DFT results

We ran AM05 on Mn2IrIn [F-43m] (remark: not the ground state) and found that its calculated energy gap is 0.00 eV.
When dimanganese phosphide (Mn2P) [I4/mcm] is calculated with rSCAN, the calculated energy gap is 0.00 eV. In the lab, Mn2P (P-62m) shows a band gap of 0 eV (a metal, no gap).
We ran MACE-MPA-0 (machine-learned potential) on ZrCuAg [P4/nmm] (remark: doubtful: it relaxed to a cell whose proportions differ from the given one's by over 8%) and found that its lowest zone-center optical phonon frequency (negative if imaginary) is 74.70 1/cm.
When TiRuCoP2 [I-4m2] (constrained to the ScRuCoP2 lattice) is calculated with PBEsol+DMFT, the long-time d-shell moment in the paramagnet (maximum over sites) is 0.245 Bohr magnetons, the largest equal-time local magnetic moment of any d shell is 1.663 Bohr magnetons and the QP mass enhancement is 1.301.
When Cs2ZrBr5Cl [Cm] is calculated with WC (remark: doubtful), the average electron effective mass is 1.93 m₀.
When Pt4Pd6LiAu [I4/mmm] is calculated with PBEsol, the bulk modulus B_0 is 200 GPa.
We ran OFR2 on barium aluminum tantalate (Ba2AlTaO6) [Fm-3m] and found that its enthalpy of formation is -3.15 eV/atom.
We ran PET-OMat-S (machine-learned potential) on GeSiO4 [Cmmm] (at 9 GPa) and found that its direction-averaged lattice contribution to the thermal conductivity at room temperature is 54.37 W m⁻¹ K⁻¹ and its isotropic average of the lattice thermal conductivity tensor at room temperature in the absence of isotopic disorder is 57.30 W m⁻¹ K⁻¹.
When Cd4SO3 [P6_3mc] is calculated with WC, the V/N is 18.1 Å^3/atom.
When Y2NiZn [Amm2] is calculated with WC, the mean density of states in a window of roughly ±0.2 eV centred on E_F is 0.903 states/eV per atom and the average v_F is 2.689 10⁵ m/s.
We ran PBEsol on CaSiTeO6 [P312] and found that its elastic stiffness coefficient c33 is 140.6 GPa, its elastic stiffness coefficient c44 is 49.71 GPa, its Voigt-Reuss-Hill Poisson ratio ν_VRH is 0.271, its longitudinal acoustic velocity (polycrystalline average) is 6.818 km s⁻¹, its S-wave velocity of the polycrystalline material is 3.820 km s⁻¹ and its Debye temperature from elastic constants is 555.4 K.
When In2Ga3P3Te3 [Pmm2] is calculated with AM05, the mean density of states in a window of roughly ±0.4 eV centred on E_F is 0.107 states/eV per atom.